Calculated properties

According to revPBE, rock-salt CsF [Fm-3m] has a polycrystalline shear modulus G of 7.95 GPa, an isotropic Young's modulus of 20.4 GPa, an isotropic Poisson's ratio of 0.284, a c$_{11}$ of 26.2 GPa, a c$_{12}$ of 10.6 GPa and a c$_{13}$ of 10.6 GPa. As measured, it has a shear modulus of 9.61 GPa (NaCl structure, polycrystal, 298 K, Voigt-Reuss-Hill average of single-crystal constants, from single-crystal elastic constants), a Young's modulus of 25.41 GPa (NaCl structure, polycrystal, 298 K, Voigt-Reuss-Hill average of single-crystal constants, from single-crystal elastic constants), a Poisson's ratio of 0.318 (Voigt-Reuss-Hill average of Haussühl's measured elastic constants), a C11 of 50.8 GPa (300 K) and a C12 of 13.8 GPa (NaCl structure).
At the r2SCANh level, scheelite LiLuF$_4$ shows a polycrystalline shear modulus G of 36.3 GPa, an isotropic Young's modulus of 96.5 GPa, an isotropic Poisson's ratio of 0.330, a c$_{11}$ of 140 GPa, a c$_{12}$ of 60.3 GPa and a c$_{13}$ of 68.9 GPa.
At the BEEF-vdW level, Re$_2$C [P6$_3$/mmc] shows a polycrystalline shear modulus G of 264 GPa, an isotropic Young's modulus of 648 GPa, an isotropic Poisson's ratio of 0.225, a c$_{11}$ of 716 GPa, a c$_{12}$ of 216 GPa and a c$_{13}$ of 192 GPa.
At the optB86b-vdW level, FeOCl [Pmmn] shows a polycrystalline shear modulus G of 25.4 GPa, an isotropic Young's modulus of 63.3 GPa, an isotropic Poisson's ratio of 0.243, a c$_{11}$ of 129 GPa, a c$_{12}$ of 53.0 GPa and a c$_{13}$ of 16.1 GPa.
At the PBE+D3 level, NbN [Fm-3m] shows a polycrystalline shear modulus G of 138 GPa, an isotropic Young's modulus of 362 GPa, an isotropic Poisson's ratio of 0.316, a c$_{11}$ of 735 GPa, a c$_{12}$ of 125 GPa and a c$_{13}$ of 125 GPa. Experiment gives it a shear modulus of 165 GPa (Voigt average of elastic constants measured by neutron scattering), a Young's modulus of 360 GPa (cubic, 298 K), a Poisson's ratio of 0.26 (sound velocity), a C11 of 608 GPa (295 K, neutron scattering) and a C12 of 134 GPa (295 K, neutron scattering).
At the DFT-PBEsol level, EuTiO$_3$ [Pm$\bar{3}$m] shows a polycrystalline shear modulus G of 107 GPa, an isotropic Young's modulus of 272 GPa, an isotropic Poisson's ratio of 0.266, a c$_{11}$ of 367 GPa, a c$_{12}$ of 107 GPa and a c$_{13}$ of 107 GPa. Experiment gives EuTiO3 (Pm-3m) a Young's modulus of 280 GPa (from the resonant ultrasound elastic moduli of Li et al.), a C11 of 307.2 GPa (cubic perovskite, single crystal, 288 K, resonant ultrasound spectroscopy) and a C12 of 107.1 GPa (at 288 K, by resonant ultrasound spectroscopy, on a single crystal).
According to revPBE, Bi2Ga4O9 [Pbam] has a polycrystalline shear modulus G of 47.1 GPa, an isotropic Young's modulus of 118 GPa, an isotropic Poisson's ratio of 0.253, a c$_{11}$ of 117 GPa, a c$_{12}$ of 55.5 GPa and a c$_{13}$ of 43.0 GPa.
At the HSEsol level, rock-salt EuSe [Fm-3m] shows a polycrystalline shear modulus G of 33.1 GPa, an isotropic Young's modulus of 80.7 GPa, an isotropic Poisson's ratio of 0.218, a c$_{11}$ of 120 GPa, a c$_{12}$ of 11.6 GPa and a c$_{13}$ of 11.6 GPa. Experimentally, it has a C11 of 116 GPa (cubic, 77 K) and a C12 of 12 GPa (cubic, 77 K).
At the r2SCANh level, β-brass (CuZn) shows a polycrystalline shear modulus G of 42.3 GPa, an isotropic Young's modulus of 115 GPa, an isotropic Poisson's ratio of 0.355, a c$_{11}$ of 144 GPa, a c$_{12}$ of 126 GPa and a c$_{13}$ of 126 GPa. Experiment gives it a shear modulus of 36.9 GPa (298 K, Hill average of single-crystal elastic constants, ultrasonic), a Poisson's ratio of 0.356 (298 K, adiabatic, Hill average of single-crystal elastic constants, ultrasonic), a C11 of 129.1 GPa (experiment) and a C12 of 109.1 GPa (beta-brass, single crystal, 298 K, ultrasonic pulsing). Experiment gives CuZn (bcc) a Young's modulus of 98.067 GPa (polycrystal).
According to PBE+D3, SmAlO3 [Pnma] has a polycrystalline shear modulus G of 116 GPa, an isotropic Young's modulus of 288 GPa, an isotropic Poisson's ratio of 0.244, a c$_{11}$ of 288 GPa, a c$_{12}$ of 104 GPa and a c$_{13}$ of 112 GPa. In experiments on it, the shear modulus is 123 GPa (perovskite, isotropic aggregate value).
According to MS2, cubic Laves phase LaAl2 [Fd-3m] has a polycrystalline shear modulus G of 48.3 GPa, an isotropic Young's modulus of 118 GPa, an isotropic Poisson's ratio of 0.226, a c$_{11}$ of 150 GPa, a c$_{12}$ of 33.0 GPa and a c$_{13}$ of 33.0 GPa. In the lab, it shows a C11 of 144 GPa.
At the MS2 level, forsterite (Mg$_2$SiO$_4$) shows a polycrystalline shear modulus G of 82.8 GPa, an isotropic Young's modulus of 206 GPa, an isotropic Poisson's ratio of 0.241, a c$_{11}$ of 206 GPa, a c$_{12}$ of 74.3 GPa and a c$_{13}$ of 70.2 GPa. Experimentally, it has a shear modulus of 81 GPa (α (olivine), 300 K), a Young's modulus of 198 GPa (296 K, from the bulk modulus and Poisson's ratio measured by Chung) and a Poisson's ratio of 0.24 (forsterite).